Within DFT (PBEsol), gallium(III) arsenide (GaAs) is found to have a G_H of 43.18 GPa, a Young's modulus (Voigt–Reuss–Hill average) of 107.2 GPa, an elastic constant C11 of 109.3 GPa, an elastic constant C12 of 49.16 GPa and an elastic constant C44 of 55.03 GPa. In experiments on it, the shear modulus is 48.8 GPa (zincblende, isotropic polycrystal average), the Young's modulus is 116 GPa, the C11 is 120 GPa, the C12 is 53.8 GPa (zincblende, 300 K, recommended value) and the C44 is 59.4 GPa (zinc blende, 300 K).
Within vdW-DF-cx, CoAg2Al5 (P-3m1) (+1.6% [0001] uniaxial strain) is found to have a DOS within ~0.2 eV of E_F of 0.442 states/eV per atom, a spin polarization near the Fermi level of -3.72 % and a largest local spin magnetic moment μ_spin of 0.539 Bohr magnetons.
Within revTPSS, W3GeSi5 (Cm) (remark: doubtful) is found to have a DOS within ~0.2 eV of E_F of 0.089 states/eV per atom.
Within vdW-DF-cx, ordered MgBr1.5I0.5 (P3m1) is found to have an average volume per atom of 29.2 Å3/atom.
rubidium fluoride (RbF) (Fm-3m) was studied in DFT (PBE), where its relative permittivity ε_r (electronic contribution, averaged over directions) equals 2.185, its n_avg (long-wavelength limit, mean over directions) equals 1.478 and its birefringence n_∥ − n_⊥ relative to the optic axis equals 0.000. Experiment gives it an electronic permittivity of 1.9 (table mostly at 300 K) and a refractive index of 1.396 (cubic, at 589 nm).
Within GFN1-xTB (tight binding), a sheet of WS2 (+1% biaxial strain in its plane) is found to have a calculated energy gap of 1.94 eV.
Within PBE+D3(BJ), W3MoS4Te4 (P3m1) is found to have a formation energy per atom of -0.49 eV/atom.
Ca3SiSe (P3m1) was studied in DFT (PBE) (remark: without LO-TO splitting), where its highest-frequency Γ mode without LO–TO splitting equals 321 cm⁻¹.
Within DFT (PBEsol), Au3Br2I (I4/mmm) is found to have a mass density of 10.36 g/cm3, a ⟨d_NN⟩ of 2.750 Å, a lattice parameter a of 4.078 Å, a unit-cell edge length c of 16.91 Å and an average of the 6 shortest interatomic distances from the Au site of 2.863 Å.
Within DFT (PBE), ordered Sn0.25Si0.75 (P-4m2) ((110) biaxial strain, ε_∥ = +2%, ε_⊥ = 0) is found to have a lowest ω_opt(Γ) (< 0 if imaginary) of 104.6 cm⁻¹.
Cs2LiVO4 (Cmc21) (-1% (001) biaxial strain) was studied in DFT (PBEsol), where its effective mass of electrons equals 3.58 m0.
Within MS2, NaCr2O4 (Imma) (remark: not the ground state) is found to have a magnetic moment per atom of 0.00 μ_B/atom.
Within DFT-LDA, TaNi6Ge3Si3 (P-6m2) (remark: doubtful: it includes the strain energy of another functional's geometry) is found to have a formation energy per atom of -0.43 eV/atom.
Within DFT (PBEsol), Cd3Mg3SSe5 (P3m1) is found to have a lowest ω_opt(Γ) (< 0 if imaginary) of 22.39 cm⁻¹.
Within HSE06@PBE, SnGe2SiO8 (C2) is found to have a calculated minimum direct band gap of 4.755 eV.
ZnCdSb2O7 (Imma) was studied in r2SCAN meta-GGA, where its average volume per atom equals 12.0 Å3/atom.
Co3NiFe4 (Im-3m) (-4.5% uniaxial strain along [001], other dimensions held) was studied in MACE-MPA-0 (machine-learned potential), where its strain energy per atom equals 20.30 meV per atom and its applied uniaxial stress (σ > 0 for tension) equals -12.82 GPa.
Within DFT (PBE), NiO (R-3m) is found to have an average volume per atom of 9.2 Å3/atom. In experiments on NiO (Fm-3m), the volume is 9.08 Å³/atom (diffraction).
Ruddlesden–Popper Sr3Co2O5Cl2 (+2% (001) biaxial strain) was studied in DFT (PBEsol) (remark: doubtful), where its magnetic moment per atom equals 0.33 μ_B/atom.
Within rev-vdW-DF2, Nb2W2Se5Te3 (P3m1) is found to have a lattice parameter a of 3.462 Å, a unit-cell edge length c of 26.56 Å, a mass density of 8.017 g/cm3, a ⟨d_NN⟩ of 2.626 Å, a shortest W–X distance (X in the first shell) of 2.563 Å and a largest W–ligand distance in the first coordination shell of 2.738 Å.
InAlS3 (R-3) was studied in r2SCAN meta-GGA, where its harmonic average of the effective mass of holes over crystal directions equals 0.702 m0.
sodium iodide (NaI) (Cmmm) was studied in r2SCAN+D4 (remark: doubtful: it relaxed to a cell whose proportions differ from the given one's by over 8%), where its formation energy per atom equals -1.53 eV/atom. As measured, NaI (Fm-3m) has a formation enthalpy of -288 kJ/mol, or -1.49 eV/atom (298 K).
yttrium nickel borocarbide (YNi2B2C) (I4/mmm) (under uniaxial strain of -3% in the [001] direction, other dimensions fixed) was studied in DFT (PBE), where its DOS within ~0.2 eV of E_F equals 0.419 states/eV per atom, its strain energy per atom equals 8.243 meV per atom and its applied uniaxial stress (σ > 0 for tension) equals -8.322 GPa.
Within DFT-LDA, IrCuAs2I2 (P21/c) is found to have a DOS within ~0.4 eV of E_F of 0.493 states/eV per atom.